First-principles data

1. Ti2TaAl5 [I4/mmm, tetragonal]: EAM (force field) volume 17.0 Å³ per atom
2. Sn4O [Pm-3m]: TM volume 22.3 Å³ per atom
3. NiAg3 [Pmmm, orthorhombic]: HSE volume 15.8 Å³ per atom
4. PtAu [P6_3/mmc, hexagonal]: EAM (force field) volume 17.1 Å³ per atom
5. WPd3 [I4/mmm, tetragonal]: EAM (force field) volume 15.7 Å³ per atom
6. CaWO4 [I4_1/a, tetragonal], +3% axial strain in the [001] direction: OFR2 volume 13.0 Å³ per atom; vs expt.: unstrained CaWO4 (I41/a): volume = 13.02 Å³/atom (298 K, diffraction)
7. Hf4N4At3Br [Fmm2, orthorhombic]: HSE06+D3(BJ) volume 23.2 Å³ per atom
8. ScIn3O6 [P-6m2]: GGA-PBEsol volume 13.1 Å³ per atom
9. HfIn2Tl [I-4m2]: r2SCAN+SOC volume 22.5 Å³ per atom
10. K2Zn2PAs [P-6m2]: GGA-PBEsol volume 24.8 Å³ per atom
11. AuSn2 [R-3m, rhombohedral]: r²SCAN volume 25.3 Å³ per atom; vs expt.: AuSn2 (Pbca): volume = 23.88 Å³/atom (diffraction)
12. HfMoSn2S8 [C2/m, monoclinic], +0.75% equibiaxial strain in (010): optB88-vdW volume 23.5 Å³ per atom